{"formula": "GeSi7C8", "sg": "Pm", "case": "keeping the SnSi7C8 lattice", "xc": "TPSS", "theoretical minimum direct band gap [eV]": 1.997}
{"formula": "W5Co", "sg": "Cmmm", "xc": "DFT (LDA)", "total magnetic moment per atom [Bohr magnetons per atom]": 0.22}
{"formula": "CuSnO2", "sg": "P4mm", "xc": "DFT (r2SCAN)", "remark": "doubtful: it includes the strain energy of another functional's geometry", "heat of formation [eV atom⁻¹]": -0.95}
{"formula": "TiTaRu2", "sg": "P4/mmm", "case": "on the lattice of TiWRu2", "xc": "DFT (r2SCAN)", "lowest zone-centre optic mode frequency (negative when imaginary) [cm^-1]": 134.3}
{"formula": "CrTiCN", "sg": "Cm", "case": "+3.6% biaxial strain parallel to (001)", "xc": "DFT (PBEsol)", "DOS within ~0.4 eV of EF [states/eV per atom]": 0.355, "highest spin magnetic moment among all atomic sites [Bohr magnetons]": 1.673, "mean in-plane normal stress in the tension-positive convention [GPa]": 19.36}
{"formula": "HfTiI8", "sg": "P2", "xc": "PBE+D3(BJ)", "shortest I–neighbor distance in the first coordination shell [Å]": 2.583, "maximum distance from I to its first-shell neighbors [Å]": 2.986}
{"formula": "Ag3Cu3Sn2", "sg": "P-6m2", "xc": "DFT (r2SCAN)", "heat of formation [eV atom⁻¹]": 0.11}
{"formula": "MnPdNi2", "sg": "Pmmm", "xc": "PET-OMat-S (machine-learned potential)", "heat of formation [eV atom⁻¹]": -0.06}
{"formula": "Ga2Al3Sb5", "sg": "Imm2", "case": "-2.25% biaxial strain parallel to (100)", "xc": "HSE06@PBE", "theoretical bandgap energy [eV]": 1.15}
{"formula": "In4Te2SeS", "sg": "P3m1", "case": "-3% biaxial strain in the (0001) plane", "xc": "PBE+D3(BJ)", "hole effective mass mh* harmonically averaged over directions [m_e]": 0.316, "elastic strain energy [meV/atom]": 12.72, "mean in-plane normal stress in the tension-positive convention [GPa]": -2.257}
{"formula": "Si2CGe", "sg": "R3m", "case": "+0.5% biaxial strain parallel to (0001)", "xc": "DFT (PBE)", "DOS within ~0.2 eV of EF [states/eV per atom]": 0.200, "mean in-plane normal stress in the tension-positive convention [GPa]": 0.742}
{"formula": "Zr3Co2Ni2Si5", "sg": "Pmm2", "xc": "AM05", "remark": "doubtful: it includes the strain energy of another functional's geometry", "heat of formation [eV atom⁻¹]": -0.58}
{"formula": "BaH2", "sg": "Fm-3m", "xc": "MACE-MPA-0+D3(BJ) (machine-learned potential)", "heat of formation [eV atom⁻¹]": -0.58, "experimental value": "BaH2 (Pnma): formation enthalpy -178.7 kJ/mol (single crystal, 298 K)"}
{"formula": "ZrGeSi4N8", "sg": "R3m", "xc": "DFT (PBE)", "mass density [g cm⁻³]": 4.738, "mean nearest-neighbor separation [Å]": 1.871, "lattice parameter a [Å]": 5.736, "cell parameter along the c axis [Å]": 14.33, "mean distance d_avg of the 6 nearest atoms from the Zr site [Å]": 2.114}
{"formula": "AgAl5S8", "sg": "F-43m", "xc": "PET-OMat-S+D3(BJ) (machine-learned potential)", "volume [A^3/atom]": 18.2}
{"formula": "AgTlSe2", "sg": "I-4m2", "xc": "SevenNet-l3i5 (machine-learned potential)", "remark": "doubtful: it relaxed to a cell whose proportions differ from the given one's by over 8%", "lowest zone-centre optic mode frequency (negative when imaginary) [cm^-1]": 14.38}
{"formula": "L12 MnPt3", "sg": "Pm-3m", "xc": "DFT (PBE)", "total magnetic moment per atom [Bohr magnetons per atom]": 1.05, "experimental value": "saturation moment per atom 1.03 μB (Cu3Au type, 77 K)"}
{"formula": "AlCl3", "case": "two-dimensional (2D) nanosheet", "xc": "DFT (r2SCAN)", "electron affinity (EA) [eV]": 1.93}
{"formula": "Nb2Se3", "sg": "P21/m", "case": "-1.2% uniaxial strain along [100]", "xc": "GFN1-xTB (tight binding)", "DOS within ~0.2 eV of EF [states/eV per atom]": 0.941, "elastic strain energy [meV/atom]": 0.902, "σ (uniaxial, tension positive) [GPa]": -1.324}
{"formula": "TaRuCN", "sg": "P4/mmm", "xc": "DFT (LDA)", "heat of formation [eV atom⁻¹]": -0.20}
{"formula": "YBiCr2O6", "sg": "R3", "xc": "HSE03", "total magnetic moment per atom [Bohr magnetons per atom]": 0.60}
{"formula": "Mg5In2", "sg": "C2/m", "case": "+3% biaxial strain parallel to (100)", "xc": "PET-MAD-S 1.6 (machine-learned potential)", "volume [A^3/atom]": 23.7}
{"formula": "HfZrS3Se", "sg": "P3m1", "xc": "MACE-MPA-0+D3(BJ) (machine-learned potential)", "remark": "without LO-TO splitting", "highest Γ-point phonon frequency [cm^-1]": 323}
{"formula": "KLaO2", "sg": "R-3m", "case": "keeping the KGdO2 lattice", "xc": "PET-OMat-S (machine-learned potential)", "remark": "without LO-TO splitting", "highest Γ-point phonon frequency [cm^-1]": 451}
{"formula": "willemite-II Si3N4", "sg": "I-43d", "xc": "DFT (PBE)", "remark": "without LO-TO splitting", "highest Γ-point phonon frequency [cm^-1]": 907, "experimental value": "Si3N4 (P63/m): highest zone-centre phonon 1047 cm⁻¹ (Raman)"}
{"formula": "BiRuFe2O6", "sg": "R3", "xc": "DFT (PBE)", "lattice parameter a [Å]": 5.366, "cell parameter along the c axis [Å]": 14.25, "mass density [g cm⁻³]": 7.259, "mean nearest-neighbor separation [Å]": 2.000}
{"formula": "Ag6Cr2O8BrCl", "sg": "P4mm", "case": "under uniaxial strain of -2% in the [100] direction", "xc": "PET-MAD-S 1.6+D3(BJ) (machine-learned potential)", "volume [A^3/atom]": 15.8}
{"formula": "ScInY2O6", "sg": "R3", "case": "-2% biaxial strain in the (10-10) plane", "xc": "DFT (PBEsol)", "volume [A^3/atom]": 12.8}
{"formula": "Ti2P", "sg": "P-62m", "xc": "DFT (PBEsol)", "DOS within ~0.2 eV of EF [states/eV per atom]": 0.867}
{"formula": "SrPbTi2O6", "sg": "I-42m", "case": "-1% biaxial strain parallel to (001)", "xc": "DFT (PBEsol)", "remark": "doubtful: the result may have an error that comes from the set-up or the analysis", "effective mass of electrons [m_e]": 0.66}
{"formula": "Li2AgSb", "sg": "F-43m", "xc": "DFT (PBE)", "remark": "doubtful: the gap is so narrow that the bands may be crossed or inverted", "theoretical minimum direct band gap [eV]": 0.108}
{"formula": "LiCaSb", "sg": "P4/nmm", "case": "under biaxial strain of +3% in the (001) plane, other dimensions fixed", "xc": "hybrid DFT (HSE06)", "theoretical bandgap energy [eV]": 1.58}